First-principles data

According to r²SCAN, TaTi$_{5}$Co$_{2}$ in #115 has a N(E) within ~0.2 eV of E$_{F}$ of 1.306 states/eV per atom.

At the GGA-PBEsol level, SrAsP in Pna21 shows a calculated direct gap E$_{g}$,dir of 1.097 eV.

According to PET-OMat-S (machine-learned potential), CdBiP in #5 has a ΔE$_{f}$ of 0.06 eV/atom.

At the PET-MAD-S 1.6+D3(BJ) (machine-learned potential) level, ordered LiMg$_{0.5}$Cd$_{0.5}$F$_{3}$ in #123 shows a lowest q = 0 optical phonon frequency ν$_{opt}$ (minus sign if imaginary) of -256.6 1/cm.

According to r²SCAN, CeNiSi in I41md has a B$_{0}$ of 112 GPa.

At the r²SCAN+rVV10 level, Nb$_{4}$GaC$_{3}$ in #194 shows a N(E) within ~0.4 eV of E$_{F}$ of 0.303 states/eV per atom.

At the optPBE-vdW level, Ag$_{8}$In$_{3}$Sn in #160 shows a mean atomic volume of 21.2 A^3/atom.

According to r²SCAN, Ag$_{4}$CoAl$_{5}$ in #123 has a calculated energy gap of 0.00 eV.

According to GGA-PBEsol, Cd$_{3}$Mg$_{3}$SSe$_{5}$ in #156 has a C$_{13}$ of 37.29 GPa, a C$_{33}$ of 77.34 GPa, a C$_{44}$ of 13.15 GPa, a Poisson's ratio from the Hill-averaged bulk and shear moduli of 0.367, a polycrystalline longitudinal sound velocity of 4.033 km s⁻¹ and a polycrystalline shear wave velocity of 1.850 km s⁻¹.

At the GGA-PBEsol level, hexagonal trinickel nitride (-1% [11$\bar{2}$0] uniaxial strain) shows a mean atomic volume of 9.5 A^3/atom.

At the mBEEF level, Cr$_{2}$CoB$_{2}$ in #71 (remark: doubtful: it includes the strain energy of another functional's geometry) shows a ΔE$_{f}$ of -0.18 eV/atom.

When NbB (Cmcm) is measured, the volume is 11.39 Å³/atom (diffraction). At the HSE level, niobium monoboride in #62 shows a mean atomic volume of 11.3 A^3/atom.

At the RPA@PBEsol level, Fe2CoNi in P4/mmm (remark: doubtful: it includes the strain energy of another functional's geometry) shows a ΔE$_{f}$ of -0.01 eV/atom.

According to PET-OMAD-S (machine-learned potential), ordered Ge$_{0.5}$Sn$_{0.5}$S$_{0.25}$Te$_{0.75}$ in #47 has a lowest q = 0 optical phonon frequency ν$_{opt}$ (minus sign if imaginary) of -144.3 1/cm.

At the DFT-LDA level, dipalladium silicide in #189 (-3% isotropic strain within the (11$\bar{2}$0) plane) shows a N(E) within ~0.2 eV of E$_{F}$ of 0.201 states/eV per atom.

According to AK13, Zr$_{2}$SnS$_{6}$ in #164 (-2.4% isotropic strain within the (0001) plane) has an electron band mass of 0.73 m_0.

At the MACE-MPA-0 (machine-learned potential) level, LaGaN2 in P3121 (remark: without LO-TO splitting) shows a highest Γ-point phonon frequency of 629 1/cm.

In the lab, unstrained B (alpha-rhombohedral, R-3m) shows a = 4.907, c = 12.559 Å. In the lab, unstrained B (phase not stated) shows a density of 2.34 g/cm³ (at STP). According to HSE, α-elemental boron in #166 (+2.4% isotropic strain within the (11$\bar{2}$0) plane) has an a of 4.958 Å, a c of 12.80 Å, a D$_{calc}$ of 2.409 g cm⁻³, a mean NN distance of 1.735 Å, a smallest first-neighbour distance of boron of 1.698 Å and a maximum distance from B to its first-shell neighbors of 2.061 Å.

At the GGA-PBEsol level, W2VCr2N5 in R3m (remark: doubtful) shows a D$_{calc}$ of 10.76 g cm⁻³, a mean NN distance of 2.056 Å, an a of 2.916 Å, a c of 37.27 Å and a mean distance d$_{avg}$ of the 6 nearest atoms from the W site of 2.166 Å.

According to vdW-DF, La2Pd4GaAl3 in P-4m2 has a N(E) within ~0.2 eV of E$_{F}$ of 0.682 states/eV per atom.

According to GGA-PBEsol, CrZrNbN$_{3}$ in #107 (remark: without LO-TO splitting) has a highest Γ-point phonon frequency of 716 1/cm.

According to r²SCAN, Nb$_{4}$WCr$_{3}$N$_{4}$ in #38 has an a of 3.034 Å, a b of 6.060 Å, a c of 14.95 Å, a D$_{calc}$ of 9.273 g cm⁻³, a mean NN distance of 2.094 Å and a smallest first-neighbour distance of nitrogen of 2.029 Å.

According to GGA-PBEsol, CaCo$_{2}$AsP in #107 has a ΔE$_{f}$ of -0.80 eV/atom.

At the GGA-PBEsol level, ordered Ba$_{0.5}$Ca$_{0.5}$Mn$_{2}$As$_{2}$ in #6 (+2% isotropic strain within the (001) plane) shows a magnetization M of 0.02 μ_B/atom.